DFT results

Q: What does rigid-ion Morse (force field) give for α-cristobalite SiO2 (P41212)?
A: The volume is 13 Å³ per atom.
When it is measured, the volume is 14.27 Å³/atom (296 K, diffraction).

Q: What does GGA-PBEsol give for Nb₆GeSb (Pm3̄) (1/1 superlattice)?
A: The transverse speed of sound in a polycrystal is 2.797 km/s and the elastic Debye temperature is 361.0 K.

Task: estimate the GGA-PBEsol result for Mg₂TiGeO₆ (Amm2) (2/2 superlattice).
Answer: volume 9 Å³ per atom

Q: What does AK13 give for delafossite silver aluminum oxide (R3̄m) (remark: doubtful)?
A: The hole mass (harmonic mean over directions) is 1.220 m_e.

Task: estimate the GGA-PBEsol result for HfNiAuSi₂ (I4̄m2).
Answer: density of states within about 0.4 eV of the Fermi level 0.355 states/eV per atom, elastic constant C11 174.2 GPa, elastic constant C12 181.4 GPa, elastic constant C13 151.5 GPa, elastic constant C33 275.4 GPa and elastic constant C44 59.95 GPa

Task: estimate the GGA-PBEsol result for Sc₂AlGaN₄ (Pm) (1/1 superlattice).
Answer: static dielectric constant 13

Q: What does LDA give for Ti₃Ta (Pmmn)?
A: The calculated band gap is 0.0 eV.
Experimentally, Ti3Ta (phase not stated) has a band gap of 0 eV (a metal, no gap).

Q: What does mBEEF give for Ta₂V₂GeSi (P4mm) (remark: doubtful: it includes the strain energy of another functional's geometry)?
A: The formation energy is -0.5 eV per atom.

Q: What does HSE give for cadmium cyanamide (R3̄m) (remark: doubtful)?
A: The hole mass (harmonic mean over directions) is 0.682 m_e.

Task: estimate the r²SCAN result for MgNbFeCo (P4/mmm) (2/2 superlattice).
Answer: volume 13 Å³ per atom

Task: estimate the r²SCAN result for TaNiPt (Amm2) (1/1 superlattice).
Answer: density 16.29 g/cm³, mean distance to the nearest neighbour 2.620 Å, lattice constant a 4.554 Å, lattice constant b 8.251 Å, lattice constant c 4.716 Å and mean distance from Pt to its 12 nearest neighbours 2.774 Å

Q: What does rSCAN give for NiPt₂Zn (P4/mmm) (remark: doubtful: the cells may be in different spin or electronic states, so their differences needn't come from the stated change)?
A: The density of states within about 0.4 eV of the Fermi level is 0.894 states/eV per atom.

Q: What does GGA-PBEsol give for HfZrIn₆ (P4/nmm) (2/2 superlattice)?
A: The volume is 21 Å³ per atom.

Task: estimate the r²SCAN result for rhombohedral barium titanium oxide.
Answer: calculated band gap 2.7 eV
Experimentally, BaTiO3 (P4mm) has a band gap of 3.25 eV.

Task: estimate the SevenNet-0 (machine-learned potential) result for TaSbRh6 (P4/mmm) (1 + 1 superlattice).
Answer: shear modulus (Hill average) 51.82 GPa, Young's modulus (Hill average) 145.2 GPa, Poisson's ratio (Hill average) 0.401, longitudinal speed of sound in a polycrystal 5.031 km/s, transverse speed of sound in a polycrystal 2.043 km/s and elastic Debye temperature 276.9 K

Task: estimate the r²SCAN result for Sc₂Ag₂Cu₂InGa (P4̄m2) (3/3 superlattice).
Answer: volume 17 Å³ per atom

Task: estimate the HSE06+D3(BJ) result for 1T-platinum diselenide.
Answer: density of states within about 0.4 eV of the Fermi level 0.132 states/eV per atom

Task: estimate the PET-OMAD-S (machine-learned potential) result for HfPd (P4/nmm).
Answer: formation energy -0.6 eV per atom
Measurements on HfPd (Cmcm) find a formation enthalpy of -134.8 kJ/mol (high-temperature mixing calorimetry at 1400 K).

Q: What does optB88-vdW give for HfTiCr₄ (F4̄3m) (1/1 superlattice)?
A: The formation energy is -0.1 eV per atom.

Task: estimate the LDA result for LiSePS (Pm).
Answer: elastic Debye temperature 357.8 K

Task: estimate the HSE result for Sc₂SeSF₂ (Pmm2) (3/3 superlattice).
Answer: density 4.592 g/cm³, mean distance to the nearest neighbour 2.416 Å, lattice constant a 3.582 Å, lattice constant b 10.78 Å, lattice constant c 6.712 Å and mean distance from S to its 13 nearest neighbours 2.922 Å

Q: What does r²SCAN give for TaTiSi₄ (P2/c) (2/2 superlattice)?
A: The density is 6.654 g/cm³, the mean distance to the nearest neighbour is 2.533 Å, the lattice constant a is 4.785 Å, the lattice constant b is 8.292 Å, the lattice constant c is 4.917 Å and the β of the conventional cell is 119.2 °.

Q: What does WC give for Sr₂Ag₂AsBi (P3m1)?
A: The density of states within about 0.4 eV of the Fermi level is 0.124 states/eV per atom.

Task: estimate the GGA-PBEsol result for YNi₂Si₂ (P4/nmm).
Answer: volume 14 Å³ per atom
In experiments on YNi2Si2 (I4/mmm), the volume is 14.97 Å³/atom (diffraction).

Task: estimate the r²SCAN+rVV10 result for an ultrathin sheet of Po₃Bi₂.
Answer: calculated smallest direct gap 0.898 eV

Q: What does r²SCAN-L give for Fe₃Ni₃C₂ (P321) (1/1 superlattice) (remark: doubtful: it includes the strain energy of another functional's geometry)?
A: The formation energy is 0.1 eV per atom.

Task: estimate the r²SCAN result for WC-type ruthenium carbide.
Answer: density 9.543 g/cm³, mean distance to the nearest neighbour 2.149 Å, lattice constant a 2.919 Å, lattice constant c 2.666 Å and mean distance from C to its 6 nearest neighbours 2.149 Å

Task: estimate the r²SCAN+D3(BJ) result for Zn2SeS (P-4m2) (2 + 2 superlattice).
Answer: volume 21 Å³ per atom

Q: What does BEEF-vdW give for TiNbCoNiCu2 (P3m1) (1 + 1 superlattice)?
A: The volume is 13 Å³ per atom.

Task: estimate the rev-vdW-DF2 result for ScGaInAlN₄ (P1) (2/2 superlattice) (remark: doubtful: it includes the strain energy of another functional's geometry).
Answer: formation energy -1.0 eV per atom

Task: estimate the r²SCANh result for galena (lead sulphide).
Answer: calculated band gap 1.1 eV
Measurements on PbS (Fm-3m) find a band gap of 0.42 eV (300 K).

Q: What does vdW-DF3-opt1 give for L11 PtAg (R3̄m)?
A: The calculated band gap is 0.0 eV.